DFT results

At the PET-OMat-S (machine-learned potential) level, a Bi(Se) center in Sn2S3Se (space group P3m1, #156) (1/4 substitution) (remark: doubtful: it includes the strain energy of another functional's geometry) shows a substitution energy of 1.51 eV.

According to rev-vdW-DF2, a sheet of 2H-WTe2 (space group P63/mmc) (1 layer) has a formation energy of 0.06 eV/atom.

At the GGA-PBEsol level, the (1 1 1) surface of L12 Fe3Ni (space group Pm-3m, #221) (6.1 Å slab) shows a computed band gap of 0.00 eV.

According to GGA-PBEsol, the (1 1 0) surface of B1 lanthanum monoantimonide (9.1 Å slab) has a mean distance to the nearest neighbour of 3.134 Å, a distance between the film's outermost nuclei of 6.882 Å and a shortest distance between two atoms of 3.100 Å.

According to HSE06@PBE, the (0 1 0) surface of monoclinic KO3Cl (space group P21/m, #11) (11.2 Å slab) has an ionization potential of 7.80 eV.

At the DFT-LDA level, a (101) film of RuNiSi4 (about 13 Å thick ({111} on the underlying cubic axes)) shows a density of states within about 0.2 eV of the Fermi level of 0.341 states/eV per atom.

According to PW91, the (1 0 0) surface of TiNbSi2 (space group Immm, #71) (7.1 Å slab) (remark: doubtful: it includes the strain energy of another functional's geometry) has a surface energy of 1.86 J/m2.

At the WC level, the (1 1 0) surface of zinc blende gallium mononitride (6.4 Å slab) shows an ionization potential of 5.86 eV. In the lab, GaN (P63mc) shows an ionisation energy of 7.5 eV (p-type; sum of electron affinity and band gap).

According to HSE06@PBE, a V(Si)⁰ center in Zr3Si3N8 (space group R3, #146) (simulation box of 28 atoms) (remark: doubtful) has a computed widest gap near the Fermi level of 1.642 eV.

According to r²SCAN, Mg3Sn (space group P63/mmc, #194) has a formation energy of -0.11 eV/atom.

According to GGA-PBE, the (11-20) surface of LaScH4 (space group R-3m, #166) (7.3 Å slab) has a surface energy of 0.71 J/m2.

At the GGA-PBEsol level, Pb (space group Im-3m) shows a volume of 30.0 Å³/atom. In the lab, Pb (Fm-3m) shows a volume of 30.33 Å³/atom (diffraction).